Calculated properties

NbTaNa₂O₆ (Pm) / PBE0@PBE / computed band gap: 4.6 eV
Sb4Se3Te3 (Pmn21), -1% biaxial strain in the (010) plane / DFT (LDA) / computed band gap: 0.3 eV; vs lab value: unstrained Sb2Se1.5Te1.5 (alloy): optical gap = 0.09 eV (optical properties)
Mg₂PbI₆ (R3m), -0.8% uniaxial strain along [0001] / PBE+D3(BJ) / electron band mass: 0.62 m0
BaCoSO (Cmcm), spins alternating (100) planes / DFT (PBE) / N(E) within ~0.4 eV of E_F: 0.638 states/eV per atom / maximum local spin moment: 2.219 μ_B; vs lab value: BaCoSO (orthorhombic, BaZnSO type, Cmcm): ordered moment = 2.75 μB (for Co, neutron powder diffraction)
Pd₂Au (P3̄m1) / EAM (force field) / volume per atom: 15 Å³/atom
Ta₂HfCaO₈ (P2), -2.4% uniaxial strain along [001] / DFT (PBE) (remark: doubtful) / electron band mass: 1.62 m0
SnMgN₂ (R3m), at 10 GPa / WC / computed band gap: 0.0 eV; vs lab value: SnMgN2 (alloy, Fm-3m) at ambient pressure: band gap = 2.3 eV
CrTiC₂ (R3̄m) / DFT (PBEsol) / N(E) within ~0.2 eV of E_F: 0.479 states/eV per atom / mean Fermi velocity ⟨v_F⟩: 2.858 10⁵ m/s